{"formula": "sodium tantalum niobium oxide Na3TaNb2O9", "sg": "P-3m1, #164", "case": "+3% (0001) biaxial strain", "xc": "HSE06@PBE", "calculated band gap Eg [eV]": 3.45}
{"formula": "1T-SnSe2", "sg": "P-3m1", "xc": "HSEsol", "calculated band gap Eg [eV]": 0.91, "measured": "band gap = 1.2 eV (300 K, optical absorption)"}
{"formula": "ZnSiN2", "sg": "P3m1, #156", "case": "under an applied pressure of 9 GPa", "xc": "r2SCAN0", "calculated band gap Eg [eV]": 3.12}
{"formula": "GaAl2P3", "sg": "P3m1", "xc": "GW (G0W0@PBE)", "calculated band gap Eg [eV]": 2.19}
{"formula": "In2GaAs3", "sg": "P3m1", "case": "P3m1 order with 33% unlike pairs", "xc": "LDA", "calculated band gap Eg [eV]": 0.00}
{"formula": "orthorhombic FeTe2", "case": "under uniaxial strain of -3% in the [010] direction", "xc": "RPBE", "remark": "doubtful: the gap is so narrow that the bands may be crossed or inverted", "calculated band gap Eg [eV]": 0.06, "measured": "unstrained FeTe2 (marcasite, Pnnm): band gap = 0.92 eV (polycrystal, thermal gap, from data above 600 K)"}
{"formula": "tantalum tungsten nitride Ta3W3N4", "sg": "P4mm, #99", "case": "+1% uniaxial deformation along [110], cell otherwise fixed", "xc": "SCAN", "calculated band gap Eg [eV]": 0.00}
{"formula": "ordered PbZr0.5Hf0.5O3", "sg": "R3m, #160", "xc": "PW91", "calculated band gap Eg [eV]": 3.09}
{"formula": "ordered Sn0.5Si0.5O2", "sg": "I41md, #109", "xc": "r2SCAN+rVV10", "calculated band gap Eg [eV]": 3.19}
{"formula": "SiGe5", "sg": "I-4m2, #119", "case": "under an applied pressure of 1.5 GPa", "xc": "HSE06@PBE", "calculated band gap Eg [eV]": 0.94}
{"formula": "Au3Cu3Sn2", "sg": "Amm2", "case": "+1.5% uniaxial strain along [100]", "xc": "LDA", "calculated band gap Eg [eV]": 0.00}
{"formula": "tetragonal PbTiO3", "case": "under uniaxial strain of +1.5% in the [110] direction", "xc": "GW (G0W0@PBE)", "calculated band gap Eg [eV]": 3.77}